## LiNbRhGa in F$\bar{4}$3m, #216
GGA-PBEsol results
C44: 121.3 GPa
Poisson's ratio from the Hill-averaged bulk and shear moduli: 0.289
aggregate compressional wave velocity V$_{P}$: 5.842 km/s
polycrystalline shear wave velocity: 3.184 km/s
θ$_{D}$ from the mean sound velocity: 439.2 K

## manganese distannide in I4/mmm, #139
HSE results
remark: not the ground state; doubtful: it relaxed to a cell whose proportions differ from the given one's by over 8%
C44: -32.61 GPa
maximum local spin moment: 4.481 Bohr magnetons
experiment: MnSn2 (I4/mcm): ordered moment 2.33 μB (for Mn, neutron diffraction)

## SiGe in P6$_{3}$mc, #186
GFN1-xTB (tight binding) results
C44: 32.20 GPa
Poisson's ratio from the Hill-averaged bulk and shear moduli: 0.283
Vickers hardness H$_{V}$ from an empirical formula: 5.852 GPa
aggregate compressional wave velocity V$_{P}$: 5.955 km/s
polycrystalline shear wave velocity: 3.275 km/s
θ$_{D}$ from the mean sound velocity: 381.4 K

## Ag2MnGeSe4 in I-42m
PET-OMat-S (machine-learned potential) results
C44: 21.46 GPa
Poisson's ratio from the Hill-averaged bulk and shear moduli: 0.353
aggregate compressional wave velocity V$_{P}$: 3.654 km/s
polycrystalline shear wave velocity: 1.740 km/s
θ$_{D}$ from the mean sound velocity: 196.5 K

## MnFeIr2Co2Ga2 in P-4m2
PET-OMat-S (machine-learned potential) results
C44: 114.7 GPa
Poisson's ratio from the Hill-averaged bulk and shear moduli: 0.336
aggregate compressional wave velocity V$_{P}$: 4.837 km/s
polycrystalline shear wave velocity: 2.406 km/s
θ$_{D}$ from the mean sound velocity: 342.0 K

## MgCdY$_{6}$Al$_{4}$ in P4/mmm, #123
MACE-MPA-0 (machine-learned potential) results
C44: 51.20 GPa
Poisson's ratio from the Hill-averaged bulk and shear moduli: 0.261
aggregate compressional wave velocity V$_{P}$: 4.722 km/s
polycrystalline shear wave velocity: 2.687 km/s
θ$_{D}$ from the mean sound velocity: 304.9 K

## Zr$_{3}$Pt$_{4}$Sb$_{4}$ in I$\bar{4}$2m, #121
PET-OMat-S (machine-learned potential) results
C44: 69.16 GPa
Poisson's ratio from the Hill-averaged bulk and shear moduli: 0.300
aggregate compressional wave velocity V$_{P}$: 4.359 km/s
polycrystalline shear wave velocity: 2.329 km/s
θ$_{D}$ from the mean sound velocity: 270.2 K

## Ta$_{2}$FeSi$_{2}$ in P4/mbm, #127
GGA-PBEsol results
C44: 136.7 GPa
Poisson's ratio from the Hill-averaged bulk and shear moduli: 0.263
aggregate compressional wave velocity V$_{P}$: 5.981 km/s
polycrystalline shear wave velocity: 3.392 km/s
θ$_{D}$ from the mean sound velocity: 465.4 K